Benchmark for C2H3CdCl2N3S (P21/c)

Volume
- calculated, r2SCAN+rVV10: 14.26 Å³/atom
- lab: 14.77 Å³/atom (297 K, diffraction)